Simulation summary

When U2Mn3Si in P63/mmc is calculated with DFT-LDA (remark: doubtful), the volume is 13.7 Å³ per atom.

When hexagonal CsRbNaAs in P6₃mc, no. 186 (at a pressure of 1 GPa) is calculated with r2SCAN meta-GGA, the volume is 35.9 Å³ per atom.

We ran HSE06 hybrid DFT on rhombohedral Sc₂InO in R3̄m, no. 166 and found that its volume is 16.7 Å³ per atom.

We ran SevenNet-l3i5+D3(BJ) (machine-learned potential) on CaBiO3 in R-3 and found that its volume is 15.1 Å³ per atom.

We ran SevenNet-l3i5 (machine-learned potential) on V3AlN2 in P63/mmc and found that its volume is 11.0 Å³ per atom.

We ran LAK on tetragonal VPO₅ in P4/nmm, no. 129 (P4/n starting geometry) and found that its volume is 11.5 Å³ per atom. In the lab, VPO5 (Pnma) shows a volume of 11.87 Å³/atom (diffraction).

When monoclinic BeCu₂GeS₄ in C2, no. 5 is calculated with HSE06 hybrid DFT, the volume is 17.3 Å³ per atom.

We ran GGA-PBEsol on rhombohedral SrPb₃ in R3̄m, no. 166 and found that its volume is 30.6 Å³ per atom. As measured, SrPb3 (P4/mmm) has a volume of 30.84 Å³/atom (diffraction).

We ran MACE-MPA-0 (machine-learned potential) on AlCrRh4Ga2 in P4/mmm (at 9 GPa) and found that its volume is 13.3 Å³ per atom.

We ran HSE06 hybrid DFT on ScVO3 in Pnma and found that its volume is 10.2 Å³ per atom.

We ran PET-OMAD-S (machine-learned potential) on Ca3YTe4 in Cmmm and found that its volume is 30.1 Å³ per atom.

We ran HSE06 hybrid DFT on trigonal NaCaLaBr₆ in P3, no. 143 and found that its volume is 28.4 Å³ per atom.

We ran HSE06 hybrid DFT on wolframite InTaO4 in P2/c (-1% biaxial strain in the (001) plane) and found that its volume is 12.0 Å³ per atom. As measured, unstrained InTaO4 (P2/c) has a volume of 11.98 Å³/atom (diffraction).

When monoclinic Hg₃ZnS₃Te in Pm, no. 6 is calculated with GGA-PBEsol, the volume is 26.0 Å³ per atom.

When Sn4SSe6Te in P3m1 (+3% uniaxial strain along [11-20]) is calculated with rVV10, the volume is 27.5 Å³ per atom.

When trigonal Cd₆S₂SeTe₃ in P3m1, no. 156 (biaxially strained by -0.8% in the (101̄0) plane) is calculated with r2SCAN meta-GGA, the volume is 30.5 Å³ per atom.

We ran r2SCAN+D3(BJ) on C16H11ClO in P1 (+1% biaxial strain in the (001) plane) and found that its volume is 10.0 Å³ per atom. Measurements on unstrained C16H11ClO (P1) find a volume of 10.22 Å³/atom (100 K, diffraction).

We ran revTPSS on monoclinic SnGe in C2/m, no. 12 (biaxially strained by -3.6% in the (010) plane) and found that its volume is 21.2 Å³ per atom.

We ran HSE06 hybrid DFT on CsRb2CoO4 in I-4m2 and found that its volume is 21.1 Å³ per atom.

When LaMnIn5 in P4/mmm (-0.5% biaxial strain in the (100) plane) is calculated with GGA-PBEsol, the volume is 23.5 Å³ per atom.

We ran MACE-MPA-0+D3(BJ) (machine-learned potential) on trigonal Cd₄Zn₄Se₇Te in P3m1, no. 156 and found that its volume is 26.4 Å³ per atom.

We ran GGA-PBEsol on orthorhombic Pb₂SnTi₃O₉ in Cmmm, no. 65 and found that its volume is 12.0 Å³ per atom.

When MgTe in P-3m1 is calculated with rev-vdW-DF2, the volume is 33.3 Å³ per atom. Experiment gives MgTe (P63mc) a volume of 33.00 Å³/atom (diffraction).

When tetragonal MnPtPd₂ in P4/mmm, no. 123 is calculated with DFT-LDA, the volume is 13.9 Å³ per atom.